First-principles data

## CaZrN2 [R-3m]
PET-OMat-S (machine-learned potential) results
average volume per atom: 13.4 Å³ per atom

## Be₂Hg₂Se₃Te [R3m, no. 160]
PET-MAD-S 1.6 (machine-learned potential) results
elastic constant C44: 13.21 GPa
Poisson's ratio (Voigt–Reuss–Hill average): 0.351
polycrystalline longitudinal elastic wave velocity vl: 3.354 km s⁻¹
S-wave velocity of the polycrystalline material: 1.606 km s⁻¹
Debye temperature from elastic wave velocities: 185.5 K

## NaAgLiSb [P6₃mc, no. 186]
WC results
average volume per atom: 21.6 Å³ per atom

## Y₂ScInN₄ [Pmm2, no. 25]
MACE-MPA-0+D3(BJ) (machine-learned potential) results
lowest zone-center optical phonon frequency (negative if imaginary): 108.8 1/cm

## Ti₂Ge [I4/mcm, no. 140]
DFT (PBEsol) results
electronic DOS in a window of about ±0.4 eV centered on the Fermi energy: 0.660 states/eV per atom
highest Γ-point phonon frequency of the simulation cell: 349.8 1/cm

## AgScSiSe₄ [I4̄, no. 82]
PET-MAD-S 1.6 (machine-learned potential) results
bulk modulus: 31 GPa

## Nb₆RuIr [Pm3̄, no. 200]
revTPSS results
remark: doubtful: it includes the strain energy of another functional's geometry
E_form: -0.28 eV atom⁻¹

## TaRuNiCu [Pmmm, no. 47]
PET-OMat-S (machine-learned potential) results
E_form: -0.21 eV atom⁻¹

## Al₃In₃SbAs₅ [Cm, no. 8]
DFT (PBEsol) results
average volume per atom: 26.9 Å³ per atom

## CdHg₂In₃Sb₃S₃ [Cm, no. 8]
hybrid DFT (HSE06) results
remark: doubtful: this method may have relaxed the cell to another structure than the given one
CdInSbS–HgInSbS mixing energy (R3m endmembers as reference): -4.119 meV per atom

## GaAlSe₃ [Cc, no. 9]
DFT (r2SCAN) results
mh* (harmonic average over directions): 1.070 m0
VRH shear modulus G: 22.86 GPa
Young's modulus (Voigt–Reuss–Hill average): 55.84 GPa
highest Γ-point phonon frequency of the simulation cell: 412.4 1/cm
Poisson's ratio (Voigt–Reuss–Hill average): 0.221
polycrystalline longitudinal elastic wave velocity vl: 3.825 km s⁻¹

## Pt₂NiAl₃ [R3m, no. 160], under biaxial strain of +1% in the (112̄0) plane, other dimensions fixed
SevenNet-l3i5 (machine-learned potential) results
remark: without LO-TO splitting
ω_max(Γ): 284 1/cm

## ordered Hf₀.₅Zr₀.₅O₂ [Cmmm, no. 65]
revM06 results
calculated minimum direct energy gap: 7.393 eV

## β-Ga2O3 [C2/m], +3% biaxial strain in the (010) plane
DFT (r2SCAN) results
average volume per atom: 11.0 Å³ per atom
observed: unstrained Ga2O3 (C2/m): volume 10.44 Å³/atom (273 K, diffraction)

## YLuV2Se8 [I-4]
DFT (r2SCAN) results
effective mass of electrons: 1.27 m0

## MoCuPt [I4mm, no. 107]
PET-OMAD-S (machine-learned potential) results
VRH shear modulus G: 96.47 GPa
Young's modulus (Voigt–Reuss–Hill average): 252.8 GPa
elastic constant C11: 367.3 GPa
elastic constant C12: 140.1 GPa
elastic constant C13: 179.2 GPa
elastic constant C33: 276.6 GPa

## BaSrAl2Ga2O8 [P-3], +1% biaxial strain in the (0001) plane
hybrid DFT (HSE06) results
calculated energy band gap: 5.31 eV

## Sc₂AuIn [P4/mmm, no. 123]
hybrid DFT (HSE06) results
bulk modulus: 88 GPa

## YHBr2 [P63/mmc], +2.4% biaxial strain in the (0001) plane
PET-MAD-S 1.6+D3(BJ) (machine-learned potential) results
lowest zone-center optical phonon frequency (negative if imaginary): 19.19 1/cm

## MgRu₂B₂ [P4/mbm, no. 127]
HSE03 results
calculated energy band gap: 0.00 eV

## Zr₂SSeTe₂ [P3m1, no. 156], under biaxial strain of -2% in the (0001) plane
hybrid DFT (HSE06) results
calculated energy band gap: 0.00 eV

## Mg₂GeO₄ (magnesium orthogermanate) [P3̄m1, no. 164]
rigid-ion Morse (force field) results
average volume per atom: 11.4 Å³ per atom
observed: Mg2GeO4 (Fd-3m): volume 10.01 Å³/atom (diffraction)

## RaAu2I6 [I4/mmm]
SCAN+rVV10 results
E_form: -0.89 eV atom⁻¹

## ordered Sn₀.₂₅Si₀.₇₅ [Pmmn, no. 59], under biaxial strain of -2.25% in the (010) plane, other dimensions fixed
DFT (LDA) results
remark: doubtful: the gap is so narrow that the bands may be crossed or inverted
calculated minimum direct energy gap: 0.193 eV

## ScInS₂ [R3̄m, no. 166]
DFT (LDA) results
remark: without LO-TO splitting
ω_max(Γ): 325 1/cm

## chalcopyrite magnesium silicon diphosphide [I4̄2d, no. 122], pressure: 0.5 GPa
DFT (PBEsol) results
average volume per atom: 20.6 Å³ per atom
observed: MgSiP2 (I-42d) at ambient pressure: volume 20.65 Å³/atom (diffraction)

## ZrMo2S8 [P-3m1]
HSE06+D3(BJ) results
calculated minimum direct energy gap: 1.089 eV

## MgSb₂O₆ (magnesium antimonate) [P3̄1m, no. 162]
DFT (r2SCAN) results
remark: doubtful
mh* (harmonic average over directions): 3.088 m0

## BiSbO₄ (bismuth antimonate) [I4₁/a, no. 88]
hybrid DFT (HSE06) results
calculated minimum direct energy gap: 3.847 eV

## Ba2Ta2O7 [Imma]
DFT (r2SCAN) results
average volume per atom: 14.8 Å³ per atom

## Mg₃La₃Zn₂Al [P6̄2m, no. 189]
DFT (r2SCAN) results
average volume per atom: 25.7 Å³ per atom

## RuRhInSn [F4̄3m, no. 216]
rev-vdW-DF2 results
electronic DOS in a window of about ±0.2 eV centered on the Fermi energy: 0.564 states/eV per atom
average band velocity magnitude at EF: 3.472 10⁵ m/s
VRH shear modulus G: 50.84 GPa
Young's modulus (Voigt–Reuss–Hill average): 138.7 GPa
elastic constant C11: 220.7 GPa
elastic constant C12: 144.3 GPa